Computed values

MACE-MPA-0 (machine-learned potential) gives tetragonal Ga$_4$Au$_3$NiCa$_2$ (P-4m2) (+3.6% biaxial strain in the (100) plane, other dimensions held) an energy relative to the unstrained cell of 21.96 meV/atom and a mean in-plane stress, positive in tension of 4.459 GPa.
HSE06+D3(BJ) gives trigonal W$_2$Mo$_2$S$_5$Te$_3$ (P3m1) a calculated band gap of 0.36 eV.
r2SCAN meta-GGA gives NaLi2LaP2 (P-3m1) a mean electron mass of 0.49 m_e.
PET-OMAD-S (machine-learned potential) gives cubic perovskite NbKO$_3$ (+1% uniaxial strain along [001]) a volume of 12.8 Å³/atom. Experiment gives unstrained NbKO3 (P4mm) a volume of 12.98 Å³/atom (diffraction).
r2SCAN meta-GGA predicts that SnSeO (P31) (-0.5% biaxial strain in the (0001) plane) has a lattice constant a of 6.139 Å, a lattice constant c of 6.943 Å, a density of 4.698 g/cm³, a mean distance to the nearest neighbour of 2.146 Å, a shortest distance from Sn to its first shell of neighbours of 1.961 Å and a longest distance from Sn to its first shell of neighbours of 1.978 Å.
rev-vdW-DF2 gives hexagonal TaMoS$_2$Se$_2$ (P-6m2) a volume of 19.9 Å³/atom.
PET-OMat-S (machine-learned potential) predicts that orthorhombic NiCoTa$_4$ (F222) has a volume of 15.6 Å³/atom.
DFT (PBEsol) gives tetragonal YGeTaO$_6$ (P4$_2$nm) a hole mass (harmonic mean over directions) of 2.361 m_e, a shear modulus (Hill average) of 90.85 GPa, a Young's modulus (Hill average) of 237.2 GPa, an elastic constant C11 of 266.2 GPa and an elastic constant C12 of 173.9 GPa.